Task: estimate the r2SCAN result for Co1 Hf1 Ni1 Ti1 (space group Amm2).
Answer: average volume per atom 14.6 Å³ per atom

When SrAl2O4 (P21) is measured, the formation enthalpy is -2325 kJ/mol (298 K, Barin's thermochemical tables).
Q: What does LDA give for SrAl2O4 (space group C2) (remark: doubtful: it includes the strain energy of another functional's geometry)?
A: The formation energy is -3.32 eV per atom.

Q: What does MACE-MPA-0 (machine-learned potential) give for Ba1 Hf1 Na2 S1 Se3 (space group Cm)?
A: The compression modulus is 23 GPa.

Task: estimate the SevenNet-0 (machine-learned potential) result for Hg1 Lu1 O1 S1 (space group Cmme).
Answer: lowest optical phonon frequency at Γ (imaginary shown as negative) -83.29 cm-1

Task: estimate the HSE06 result for Bi2 Cu1 O6 Ru1 (space group R3) (at a pressure of 6 GPa) (remark: not the ground state).
Answer: maximum spin magnetic moment on a single atom 1.618 μ_B

Measurements on CaC2 (P-1) find a volume of 16.32 Å³/atom (diffraction).
Q: What does r2SCAN give for calcium carbide-II (space group C2/c)?
A: The average volume per atom is 16.2 Å³ per atom.

Task: estimate the PBEsol result for Al5C3N (space group P63mc) (+1% biaxial strain in the (0001) plane).
Answer: ΔE vs. the undeformed cell 2.979 meV atom⁻¹ and half-trace of the in-plane stress tensor (compression negative) 4.133 GPa

Q: What does EV93 give for Li1 O4 Rb1 Te1 (space group I-4)?
A: The CBM effective mass is 0.78 m0.